calcium pyroantimonate (Ca₂Sb₂O₇) (space group P2₁, #4)
functional: r²SCAN
volume: 12.8 Å³ per atom
observed: Ca2Sb2O7 (Fd-3m): volume = 12.27 Å³/atom (diffraction)

Cu2VO5 (space group P-1)
functional: HSE06
calculated band gap: 2.08 eV

Li3 Ni2 O6 Ru1 (space group C2, #5)
functional: r²SCAN+U
volume: 8.9 Å³ per atom

La1 Mn2 Si2 (105) surface (space group I4/mmm, #139)
functional: r²SCAN
work function: 3.46 eV

Al1 Mn2 Pt1 (space group Pm, #6)
functional: r²SCAN
calculated band gap: 0.00 eV

BiGeTe3 (space group R-3), (0001) surface
functional: r²SCAN+rVV10
ionization potential: 5.24 eV

gamma-indium sesquiselenide
functional: r²SCANh
net moment: 0.00 μB per atom

Co3 Ge2 In1 Sc3 (space group P-62m, #189), double counting: fixed, kelvin: 600
functional: PBEsol+DMFT at 600 K with a fixed double counting
magnetic ions' share of the states at the poorer edge of the gap by DMFT, taken as 0 if there is no gap or a wide band sets it: 0.00 %

TlHfPSe6 (space group P21/c)
functional: the learned potential PET-MAD, at its own relaxed structure and not DFT's
volume in a learned potential, at its own relaxed structure: 30.13 Å³ per atom
formation energy in a learned potential, at its own relaxed structures: -0.642 eV per atom
energy above rivals in a learned potential, at its own relaxed structures: 36 meV per atom

Fe3ScO6 (space group C2/c)
functional: r²SCAN+U
energy of formation: -2.20 eV per atom

B1 Ge1 Mn1 O5 (space group P2₁/c, #14)
functional: r²SCAN+U
net moment: 0.50 μB per atom

Al1 Ge1 Mn2 Pd2 (space group P4/mmm, #123)
functional: r²SCAN
energy of formation: -0.50 eV per atom